Simulation summary

MACE-MPA-0 (a learned potential that was trained on PBE), at its own relaxed structure and not DFT's predicts that LaB4 in P4/mbm has a formation energy of -0.59 eV per atom.
rev-vdW-DF2 predicts that RbY(TeO3)2 in Pnma has a formation energy of -2.00 eV per atom.
When CuO (C2/c) is measured, the formation enthalpy is -157 kJ/mol (298 K). r2SCANh predicts that monoclinic CuO (remark: it relaxed far from the starting structure) has a formation energy of -0.82 eV per atom.
Experimentally, InTe (I4/mcm) has a formation enthalpy of -71.2 kJ/mol (298.15 K, direct synthesis in a calorimetric bomb). vdW-DF-cx predicts that InTe in Fm-3m has a formation energy of -0.29 eV per atom.
RPBE predicts that LaTe3 in Cmcm (remark: it relaxed far from the starting structure) has a formation energy of -1.05 eV per atom.
As measured, InSe (R3m) has a formation enthalpy of -118 kJ/mol (rhombohedral, 298 K). DFT-PBE predicts that gamma-InSe has a formation energy of -0.53 eV per atom.
In the lab, YSi (Cmcm) shows a formation enthalpy of -135 kJ/mol (298 K). B3LYP predicts that CrB-type YSi has a formation energy of -0.79 eV per atom.
Experiment gives TiPd3 (P63/mmc) a formation enthalpy of -260 kJ/mol. r2SCANh predicts that Ni3Ti-type TiPd3 has a formation energy of -0.70 eV per atom.
When AgIO3 (Pca21) is measured, the formation enthalpy is -171.1 kJ/mol, or -0.3547 eV/atom (298 K). PBE+D3 gives AgIO3 in Pca2_1 a formation energy of -0.29 eV per atom.
DFT (LDA) gives post-perovskite CaPtO3 a formation energy of -1.96 eV per atom.
Experiment gives Na2Ti3O7 (P21/m) a formation enthalpy of -3489.5 kJ/mol (298 K). BEEF-vdW gives Na2Ti3O7 in P2_1/m a formation energy of -2.79 eV per atom.
optB86b-vdW gives Pb7Bi4Se13 in C2/m a formation energy of -0.48 eV per atom.
optB86b-vdW predicts that L12 LuPd3 has a formation energy of -0.91 eV per atom.
r2SCAN+D3 predicts that 8H hexagonal perovskite LiBa4Ta3O12 has a formation energy of -3.29 eV per atom.
PBE0 predicts that Pr3Ga3Ge2O10S3 in P-62c has a formation energy of -2.25 eV per atom.
optB88-vdW gives LaNiC2 in Amm2 a formation energy of -0.33 eV per atom.
Experiment gives Li2SiO3 (Cmc21) a formation enthalpy of -1648.1 kJ/mol (298 K). DFT-r2SCAN gives Li2SiO3 in Cmc21 a formation energy of -2.75 eV per atom.
Measurements on Ni3P (I-4) find a formation enthalpy of -47.83 kcal/mol (298 K). DFT-r2SCAN gives nickelphosphide (Ni3P) a formation energy of -0.43 eV per atom.
DFT (LDA) predicts that dimorphite (As4S3) in Pnma has a formation energy of -0.06 eV per atom.
DFT-PBEsol gives CsErZnSe3 in Cmcm a formation energy of -1.42 eV per atom.
In the lab, CuZn (Pm-3m) shows a formation enthalpy of -23.45 kJ/mol (β′, 298 K). AM05 predicts that beta′-CuZn has a formation energy of -0.10 eV per atom.
In the lab, FeTe2 (Pnnm) shows a formation enthalpy of -17.2 kcal/mol (298 K). revPBE+D3 predicts that marcasite FeTe2 has a formation energy of -0.29 eV per atom.
Experiment gives Mn3B4 (Immm) a formation enthalpy of -236.4 kJ/mol (orthorhombic, 298 K). PBE+D3 predicts that Mn3B4 in Immm has a formation energy of -0.47 eV per atom.
Measurements on AlN (P63mc) find a formation enthalpy of -302 kJ/mol. PBE+D3 predicts that AlN in F-43m has a formation energy of -1.44 eV per atom.
Measurements on RuO2 (P42/mnm) find a formation enthalpy of -305 kJ/mol (tetragonal, 298 K). vdW-DF3-opt2 gives RuO2 in P4_2/mnm a formation energy of -1.22 eV per atom.
In experiments on ZrCl2 (phase not stated), the formation enthalpy is -502 kJ/mol (298.15 K). PBE+D3 gives 3R-ZrCl2 in R3m a formation energy of -1.83 eV per atom.
vdW-DF3-opt2 predicts that YNiGe3 in Cmmm has a formation energy of -0.61 eV per atom.
optB88-vdW gives zircon-type CeVO4 a formation energy of -3.22 eV per atom.
DFT-r2SCAN gives SnNb2O6 in C2/c a formation energy of -2.59 eV per atom.
MS2 gives alpha-Li2IrO3 a formation energy of -1.41 eV per atom.
r2SCAN+rVV10 predicts that YbIn3 in Pm-3m has a formation energy of -0.51 eV per atom.
Experiment gives Mn2Sb (P4/nmm) a formation enthalpy of -7.8 kcal/mol, or -0.113 eV/atom (298 K). BEEF-vdW, with its ensemble's spread predicts that tetragonal Mn2Sb in P4/nmm has a formation energy of -0.01 eV per atom.